Calculated properties

compound & symmetry & case & method & remark & volume [Å³/atom] & expt. \\
\hline
FeRh2Sn & I4/mmm & - & DFT (r2SCAN) & not the ground state & 15.0 & - \\
chalcopyrite copper gallium ditelluride & I-42d & - & hybrid DFT (HSE06) & - & 27.6 & - \\
Cd3S5Zn2 & I-4m2 & - & Stillinger-Weber (force field) & - & 22.7 & - \\
C4Mo3Zr3 & C2 & - & hybrid DFT (HSE06) & - & 13.1 & - \\
BaFMgSb & P4/nmm & - & DFT-LDA & - & 24.3 & - \\
GaInSSe & Pm & - & HISS & - & 30.2 & - \\
Ge3PtSr & I4mm & uniaxial strain ε = +2.4% along [001] & hybrid DFT (HSE06) & - & 20.7 & - \\
Fe4PdV & F-43m & - & DFT (r2SCAN) & doubtful & 12.9 & - \\
RePt8 & I4/mmm & - & r2SCAN+SOC & - & 15.2 & - \\
AlNbO4 & P2/c & - & DFT (PBEsol) & - & 10.0 & - \\
B1 cadmium(II) selenide & - & biaxially strained by +1% in the (001) plane & r2SCAN+D3(BJ) & - & 22.9 & unstrained CdSe (P63mc): volume 28.05 Å³/atom (diffraction) \\
MgHg5Se4Te2 & P3m1 & - & DFT-LDA & - & 29.6 & - \\